Calculated properties

Compound  Symmetry  Case  Method  Remark  Result  expt.
ordered In<sub>0.8</sub>Ga<sub>0.2</sub>Sb  R3m  -  r²SCAN  -  crystallographic density D<sub>x</sub> 5.562 g/cm3; average distance from each atom to its closest neighbor 2.782 Å; a 4.579 Å; c-axis length 56.13 Å; ⟨d<sub>NN</sub>⟩ (Sb site, 4-fold coordination) 2.805 Å  -
Co1 Mn2 Sn1  F-43m  uniaxial [111] strain of +1.2%  GGA-PBEsol  doubtful  net spin moment 0.75 μB/atom  unstrained Co1 Mn2 Sn1 (F-43m): saturation moment per atom = 0.745 μB (polycrystal, 5 K, SQUID)
As1 C2 Sn1 Ta4  P-6m2  -  rev-vdW-DF2  -  mean atomic volume 15.1 Å³ per atom  -
C15 TaV<sub>2</sub>  Fd-3m  -  AM05  -  mean atomic volume 14.6 Å³ per atom  volume = 15.29 Å³/atom (diffraction)
Ag1 Au1 O4 Sr2  C2/m  -  GGA-PBEsol  without LO-TO splitting  highest phonon wavenumber at q = 0 (without LO–TO splitting) 557 cm^-1  -
CoPd2Ni  P4/mmm  -  SevenNet-l3i5 (machine-learned potential)  without LO-TO splitting  highest phonon wavenumber at q = 0 (without LO–TO splitting) 237 cm^-1  -
Al1 As2 Ga2 P1  I-4m2  uniaxial [100] strain of +3%  SG4  doubtful  mean high-frequency relative permittivity 11.64; direction-averaged n(0) 3.412  -
ordered Mo<sub>0.25</sub>W<sub>0.75</sub>O<sub>3</sub>  Pm  -0.8% isotropic strain within the (001) plane  PET-MAD-S 1.6 (machine-learned potential)  -  frequency of the lowest Γ-point optical mode (negative values denote imaginary frequencies) -82.95 cm^-1  -